* RhCuAl4 (C2/m): MACE-MPA-0 (machine-learned potential) cell volume per atom 14.2 Å³/atom
* Sc5Co4Pd (P4/mmm), -2% biaxial strain in the (001) plane: N12 cell volume per atom 14.8 Å³/atom
* NbMo8 (I4/mmm), -0.5% biaxial strain in the (001) plane: DFT-PBEsol cell volume per atom 15.4 Å³/atom
* MnCo3 (P63/mmc), -2% biaxial strain in the (0001) plane: DFT-r2SCAN (remark: doubtful) cell volume per atom 11.2 Å³/atom
* Mo4AlRuN2 (P-6m2): DFT-PBEsol cell volume per atom 12.4 Å³/atom
* TaNbPd4 (Cmmm), -2% biaxial strain in the (001) plane: DFT-r2SCAN cell volume per atom 15.4 Å³/atom
* Pt3Al (I4/mmm): DFT-r2SCAN cell volume per atom 14.9 Å³/atom
* MnGa2Se4 (I-4), -0.5% uniaxial strain along [001]: TPSS cell volume per atom 25.4 Å³/atom; vs experimental value: unstrained MnGa2Se4 (I-4): volume 24.76 Å³/atom (diffraction)
* DyNb2Al4 (I4/mmm): DFT-PBEsol cell volume per atom 18.1 Å³/atom
* WRu6Ti5 (Cmmm): PET-OMat-S (machine-learned potential) cell volume per atom 14.7 Å³/atom
* TiVN2 (R-3m), -1.2% uniaxial strain along [11-20]: PET-OMAD-S (machine-learned potential) cell volume per atom 8.8 Å³/atom
* ZrVSi2O7 (C2), spins alternating (010) planes: DFT-PBEsol cell volume per atom 11.6 Å³/atom
* Pt2Si3 (P63/mmc), +1% biaxial strain in the (10-10) plane: SevenNet-l3i5 (machine-learned potential) cell volume per atom 16.3 Å³/atom
* MgCd2Hg2Te5 (Imm2), +3% biaxial strain in the (001) plane: DFT-HSE06 cell volume per atom 35.6 Å³/atom
* ScHfAs (P4/nmm): DFT-r2SCAN cell volume per atom 19.9 Å³/atom
* C2H6N10S2 (P-1): HSE06+D3(BJ) cell volume per atom 10.6 Å³/atom
* zinc telluride (P6422): DFT-HSE06 cell volume per atom 26.1 Å³/atom; vs experimental value: ZnTe (F-43m): volume 28.22 Å³/atom (diffraction)
* Cr2W5 (C2/m), +1.2% biaxial strain in the (010) plane: DFT-PBEsol cell volume per atom 14.7 Å³/atom
* purple gold (AuAl2): BEEF-vdW cell volume per atom 18.8 Å³/atom; vs experimental value: volume 18.00 Å³/atom (diffraction)
* C6Br6 (P21/c): PET-OMAD-S+D3(BJ) (machine-learned potential) cell volume per atom 19.2 Å³/atom
* SnPt2S2Se4 (P3m1), +0.75% uniaxial strain along [0001]: rev-vdW-DF2 cell volume per atom 21.7 Å³/atom
* Ta8Nb3 (C2/m), -1% biaxial strain in the (001) plane: SevenNet-l3i5 (machine-learned potential) cell volume per atom 18.3 Å³/atom
* NbAlMo6 (P4/mmm): DFT-r2SCAN cell volume per atom 15.8 Å³/atom
* Hg3RbK2Bi2 (P3m1): DFT-PBEsol cell volume per atom 35.0 Å³/atom
* Ba2WAgO6 (C2/m): DFT-PBEsol cell volume per atom 14.4 Å³/atom
* LaRuFeSi2 (I-4m2): PET-OMat-S (machine-learned potential) cell volume per atom 17.2 Å³/atom
* HgSnBi2 (Fm-3m): DFT-r2SCAN cell volume per atom 28.8 Å³/atom
* HfRhPb (Pnma), -0.75% uniaxial strain along [100]: DFT-PBEsol cell volume per atom 19.6 Å³/atom
* Ni3Sn (P63/mmc), at 4 GPa: DFT-r2SCAN cell volume per atom 12.3 Å³/atom; vs experimental value: Ni3Sn (P63/mmc) at ambient pressure: volume 12.89 Å³/atom (diffraction)
* Cu3IrIn8 (Pm-3m): DFT-PBEsol cell volume per atom 20.6 Å³/atom
* alpha-CF4 (C2/c), at 4 GPa: rVV10 cell volume per atom 10.3 Å³/atom; vs experimental value: CF4 (C2/c) at ambient pressure: volume 13.28 Å³/atom (diffraction)
* Sc6Bi2SbSe3 (C2/m): DFT-PBEsol cell volume per atom 22.4 Å³/atom